DFT results

Compound & Symmetry & Case & Functional & Remark & Top optical phonon [cm⁻¹] & measured \\
\hline
Yb2BiTe & R-3m & - & DFT (r2SCAN) & doubtful: it relaxed to a cell whose proportions differ from the given one's by over 8%; without LO-TO splitting & 122 & - \\
K2H2S & C2/c & - & DFT (r2SCAN) & without LO-TO splitting & 4229 & - \\
GaAuSe$_2$ & P$\bar{4}$m2, no. 115 & - & rev-vdW-DF2 & without LO-TO splitting & 236 & - \\
In$_2$MoSbO$_8$ & Cmmm, no. 65 & - & DFT-PBEsol & not the ground state; without LO-TO splitting & 763 & - \\
Li$_3$AsO$_4$ & I$\bar{4}$2m, no. 121 & - & DFT-PBEsol & without LO-TO splitting & 775 & Li3AsO4 (Pnma): highest zone-centre phonon 888 cm⁻¹ (powder, infrared absorption) \\
Mo$_2$S$_2$SeTe & Cm, no. 8 & - & HSE06+D3(BJ) & without LO-TO splitting & 460 & - \\
NbScO$_4$ & C2/c, no. 15 & - & DFT (r2SCAN) & without LO-TO splitting & 807 & - \\
BiSO & I4/mmm, no. 139 & - & SevenNet-0 (machine-learned potential) & without LO-TO splitting & 446 & - \\
Al$_2$InP$_2$As & I$\bar{4}$m2, no. 119 & - & DFT-PBEsol & without LO-TO splitting & 419 & - \\
Zr$_3$As$_4$ & I$\bar{4}$3d, no. 220 & - & PET-OMat-S (machine-learned potential) & without LO-TO splitting & 199 & - \\
Zn$_4$Sb$_2$IBr & I$\bar{4}$, no. 82 & - & PET-OMAD-S (machine-learned potential) & without LO-TO splitting & 243 & - \\
Ge$_3$Si$_7$ & R3m, no. 160 & (0001) in-plane biaxial strain of -0.75% & hybrid DFT (HSE06) & without LO-TO splitting & 515 & Ge3Si7 (alloy, Fd-3m): highest zone-centre phonon 499 cm⁻¹ (film, Raman) \\
RhCo3Al4 & P4/mmm & - & PET-OMat-S (machine-learned potential) & without LO-TO splitting & 399 & - \\
Al$_2$Ga$_2$Sr$_2$TeS$_7$ & Cm, no. 8 & +1.2% axial strain in the [100] direction & DFT (r2SCAN) & without LO-TO splitting & 465 & - \\
CdHg4Se5 & I-4 & - & Stillinger-Weber (force field) & without LO-TO splitting & 232 & - \\
AlZr$_2$Hf & I4/mmm, no. 139 & - & DFT-PBEsol & without LO-TO splitting & 260 & - \\
NiCaBa & P2$_1$/m, no. 11 & +1% axial strain in the [100] direction & DFT (r2SCAN) & without LO-TO splitting & 177 & - \\
Zn$_2$AcPN$_4$ & I$\bar{4}$2m, no. 121 & (100) in-plane biaxial strain of +1.5% & DFT (r2SCAN) & without LO-TO splitting & 845 & - \\
Y$_3$ZnN & Pmmm, no. 47 & - & DFT-PBEsol & without LO-TO splitting & 451 & - \\
AlWNb & Imma, no. 74 & - & PET-OMat-S (machine-learned potential) & without LO-TO splitting & 505 & - \\
Co$_2$TaTiSi$_2$ & Amm2, no. 38 & (010) in-plane biaxial strain of -1.2% & PET-OMat-S (machine-learned potential) & without LO-TO splitting & 410 & - \\
Zn$_2$CuZr$_3$ & P4/mmm, no. 123 & - & MACE-MPA-0 (machine-learned potential) & without LO-TO splitting & 171 & - \\
Zn$_2$Pd & P$\bar{3}$m1, no. 164 & - & DFT-PBEsol & without LO-TO splitting & 203 & - \\
B19 AuTi & Pmma, no. 51 & (001) in-plane biaxial strain of +1% & EAM (force field) & without LO-TO splitting & 207 & - \\
NbMoSi4 & C2/m & at 6 GPa & DFT (r2SCAN) & without LO-TO splitting & 411 & - \\
Ti$_4$BN$_3$ & Pm$\bar{3}$m, no. 221 & - & DFT (LDA) & without LO-TO splitting & 680 & - \\
Mo$_5$ZrC$_6$ & P4/mmm, no. 123 & - & DFT-PBEsol & without LO-TO splitting & 670 & - \\
Ga2Al2N3As & Cmm2 & - & DFT-PBEsol & without LO-TO splitting & 572 & - \\
InAlY$_2$O$_6$ & Cm, no. 8 & - & DFT-PBEsol & without LO-TO splitting & 711 & - \\
Ag$_4$CaP$_2$ & Cmmm, no. 65 & (001) in-plane biaxial strain of -0.8% & DFT (r2SCAN) & without LO-TO splitting & 402 & - \\
Cu2GaAsSe4 & I-42m & - & DFT-PBEsol & without LO-TO splitting & 230 & - \\
Ti$_2$SrC$_2$ & I4/mmm, no. 139 & using the SrMn$_2$C$_2$ cell parameters & HISS & without LO-TO splitting & 704 & - \\